| compound | symmetry | case | experimental value | theory | volume per atom [Å^3/atom] |
|---|---|---|---|---|---|
| MgSe3Zn2 | Imm2 | - | - | PET-OMAD-S (machine-learned potential) | 23.6 |
| ordered Zr0.5Hf0.5V2 | F-43m | - | - | HSE06 | 16.1 |
| N5NbTa2V2 | P3m1 | - | - | r²SCAN | 10.0 |
| CdCl6KTl | P312 | - | - | r2SCAN+SOC | 30.3 |
| B2BrCa4ClO6 | P3m1 | - | - | r2SCAN+D3(BJ)-ATM | 15.4 |
| Ga2S2Te | Cc | - | - | r2SCAN+SOC | 26.1 |
| Au2Mo3Ta | Amm2 | - | - | vdW-DF-cx | 16.3 |
| Ca3Ag2Al | P4/mmm | - | - | r²SCAN | 25.3 |
| Cu4S6SiSn | Cm | (001) plane strained biaxially by -3.6% | - | r²SCAN | 17.8 |
| ordered TiSi0.5Ge1.5 | Cm | - | - | r²SCAN | 15.5 |
| HgPb2S2Se | P1 | - | - | PBEsol | 25.9 |
| rock-salt PbSe | Fm-3m | -0.5% biaxial strain in the (110) plane | unstrained PbSe (Fm-3m): volume = 28.45 Å³/atom (120 K, diffraction) | rev-vdW-DF2 | 29.2 |
| Br6LuRb3 | R-3 | - | - | r²SCAN | 40.3 |
| beta-GaSe | P63/mmc | - | volume = 24.24 Å³/atom (diffraction) | r2SCAN+D4 | 24.8 |
| Ga2In2SSe3 | R3m | - | - | r2SCAN+D3(BJ) | 26.1 |
| Al7As5Sb2 | R3m | at 3 GPa | - | HSE06 | 23.7 |